YBiSb2O8 (C2); DFT (r2SCAN); volume 13 A^3/atom
AcCl3 (P63/m); r²SCAN+rVV10; volume 29 A^3/atom [lab value: volume 28.74 Å³/atom (diffraction)]
ReAlGe (P4/nmm); r²SCAN+rVV10; volume 14 A^3/atom
MgRh4Ir4 (I4/mmm); DFT (PBEsol); volume 14 A^3/atom